Calculated properties

With r²SCAN, we obtain for cubic AlY₃ (Pm3̄m) a calculated density of 4.43 g/cc, a ΔE vs. competing phases of 64 meV atom⁻¹, a cohesive energy of 4.18 eV/atom and a Fermi-level density of states of 0.79 per eV per atom.
With r2SCAN+rVV10, we obtain for NiHg7As8P8 (P1) a calculated density of 6.43 g/cc, a ΔE vs. competing phases of 160 meV atom⁻¹ and a cohesive energy of 2.52 eV/atom.
Calculations on the (211) surface of Ta3Ge2 (P4/mbm) with r²SCAN yield a vacuum work function of 4.2 eV.
With PBEsol, we obtain for hexagonal AgTi₄C₃ (P6₃/mmc) a calculated band-gap energy of 0.0 eV.
With PBEsol, we obtain for cubic Ga₃RuBa (Pm3̄m) a ΔHf of -0.5 eV/atom.
With r²SCAN, we obtain for a (1 4 0) slab of hexagonal FeVSi (P6̄2m) a surface energy of 2.4 J/m².
With r²SCAN, we obtain for a (011̄2) slab of rhombohedral Ti₈C₄O₃ (R3̄m) (remark: on the Ti4C2O side of (01−12), with the saddle 0.14 eV below the gas) a dissociative adsorption barrier of gas-phase NH₃ (r2SCAN) of 0.00 eV.
Calculations on a V(C)⁰ center in PbHf₂C MAX phase with r²SCAN yield a vacancy-induced Δμ_tot of 0.00 μ_B.
Calculations on the (210) surface of K2SnTe3 (P-1) with r²SCAN (remark: perhaps lowered by a distortion) yield a surface energy of 0.1 J/m².
Calculations on tetragonal SnGaMg₅ (P4/mmm) with r²SCAN yield a modulus of elasticity in shear of 23 GPa and a Young's modulus of elasticity of 60 GPa.
Calculations on anti-CdI2-type Ag₂F with rev-vdW-DF2 yield a ΔHf of -0.7 eV/atom. In the lab, Ag2F (P-3m1) shows a formation enthalpy of -211 kJ/mol, or -0.729 eV/atom (298.15 K).
With HSE06, we obtain for monoclinic BaBeAsO₄F (Cc) a calculated band-gap energy of 6.7 eV.
Calculations on orthorhombic Ti₂ErNaO₆ (Pmc2₁) with r²SCAN (remark: 4f moments left out) yield a magnetization M of 0.0 μ_B/atom.
With r²SCAN, we obtain for ScMg5Pd6 (P2/m) a magnetization M of 0.0 μ_B/atom.
Calculations on monoclinic Al₃SiCN₃ (Pm) with HSE06 yield a calculated Eg (direct) of 5.03 eV, a calculated density of 3.26 g/cc and a ΔE vs. competing phases of 47 meV atom⁻¹.
With r²SCAN, we obtain for monoclinic Mg₂Ge₂As₃P (C2) a calculated density of 3.89 g/cc, a ΔE vs. competing phases of 12 meV atom⁻¹ and a cohesive energy of 3.26 eV/atom.
With r²SCAN, we obtain for tetragonal TiOF (P4/mmm) a ΔHf of -3.4 eV/atom.
With r²SCAN, we obtain for a (1 0 0) slab of tetragonal Pr₄SbTe₃ (I4/mmm) (remark: on (100), next to Pr) a r2SCAN final-state (FS) energy of NH₃ split into neighbouring adsorbates of -0.06 eV.
With r²SCAN, we obtain for monoclinic Ni₂GeSi (P2₁/m) a calculated density of 7.18 g/cc, a ΔE vs. competing phases of 33 meV atom⁻¹, a cohesive energy of 4.83 eV/atom and a Fermi-level density of states of 0.27 per eV per atom.
With r²SCAN, we obtain for TcFe12 (R-3) a magnetization M of 2.4 μ_B/atom.
Calculations on filled skutterudite SnCo₄Sb₁₂ with r²SCAN yield a volume of 22 A^3/atom.
With r2SCAN+rVV10, we obtain for Hg5Se4S (P3m1) a flatness of the Wulff construction of 1 and a weighted surface energy of the Wulff shape of 0.308 J/m².
Calculations on a (0 1 1) slab of orthorhombic TaThN₃ (Pnma) with r²SCAN yield a surface energy of 1.1 J/m².
Calculations on the (100) surface of CuBe4Al (F-43m) with r²SCAN yield a surface energy of 1.8 J/m².
Calculations on triclinic InP₃O₉ (P1̄) with HSE06 yield a calculated Eg (direct) of 6.80 eV, a calculated density of 2.88 g/cc and a ΔE vs. competing phases of -84 meV atom⁻¹. Experimentally, InP3O9 (monoclinic, Cc) has a density of 3.44 g/cm³ (calculated from lattice parameters).
Calculations on orthorhombic Zn₂MgO₃ (Cmc2₁) with HSEsol yield a calculated Eg (direct) of 3.38 eV, a calculated density of 4.85 g/cc and a ΔE vs. competing phases of 37 meV atom⁻¹. Experiment gives Zn2MgO3 (alloy, P63mc) a band gap of 3.99 eV (film, optical transmission).
With r²SCAN, we obtain for a Liᵢ center in orthorhombic Ba₄CN₄ (Pnma) (remark: may include the filling of a band, with the framework broken) an Eb of one added Li atom of -1.09 eV.
With r²SCAN, we obtain for monoclinic Hf₆P₂N (C2/m) a calculated density of 12.45 g/cc, a ΔE vs. competing phases of 19 meV atom⁻¹, a cohesive energy of 6.70 eV/atom and a Fermi-level density of states of 0.43 per eV per atom.
Calculations on hexagonal ScTlS₂ (P6₃/mmc) with r²SCAN yield a volume of 23 A^3/atom.
Calculations on rhombohedral Bi₂SnSe (R3̄m) with r2SCAN+rVV10 yield a ΔHf of -0.1 eV/atom.
Calculations on orthorhombic Al₃Pt₄Sc₂ (Cmce) with r²SCAN yield a magnetization M of 0.0 μ_B/atom.
Calculations on β-CdAu with PBEsol yield a mean energy for a set of vacant lattice sites of 0.40 eV.